DFT results

With r²SCAN+SOC, we obtain for HfTiSi [P4/nmm] a V/N of 17.1 Å^3/atom.

With DFT (r2SCAN), we obtain for HfPd2Sn [Fm-3m] (on the lattice of LiPd2Sn) an average DOS within approximately ±0.2 eV of the Fermi level of 0.346 states/eV per atom and a mean Fermi speed of 5.673 10⁵ m/s.

With hybrid DFT (HSE06), we obtain for Pd$_3$PtAg$_2$S$_6$ [P-3m1] a theoretical minimum direct energy gap of 1.475 eV.

Calculations on CaPtPb$_2$O$_6$ [Cmmm] with WC (remark: doubtful: it includes the strain energy of another functional's geometry) yield a formation energy per atom of -1.32 eV atom⁻¹.

Calculations on Cd$_5$ZnTe$_3$SSe$_2$ [Cm] with DFT (r2SCAN) yield a formation energy per atom of -0.66 eV atom⁻¹.

As measured, unstrained YVO4 (I41/amd) has a volume of 13.28 Å³/atom (diffraction). With DFT (PBEsol), we obtain for zircon-type yttrium orthovanadate (biaxial ε$_∥$ = -1.5%, (001) plane) a V/N of 12.9 Å^3/atom.

Measurements on SnO (P4/nmm) find a volume of 18.13 Å³/atom (296 K, diffraction). With r²SCAN+rVV10, we obtain for tin monoxide (SnO) [Pmn2$_1$] a V/N of 18.9 Å^3/atom.

Calculations on MoNi$_2$Al [P4/mmm] with DFT (r2SCAN) yield an average DOS within approximately ±0.2 eV of the Fermi level of 0.833 states/eV per atom, a mean Fermi speed of 3.556 10⁵ m/s, a G$_{VRH}$ of 98.50 GPa, a Young's modulus (Voigt–Reuss–Hill average) of 256.2 GPa, a single-crystal elastic constant C11 of 343.0 GPa and a single-crystal elastic constant C12 of 127.1 GPa.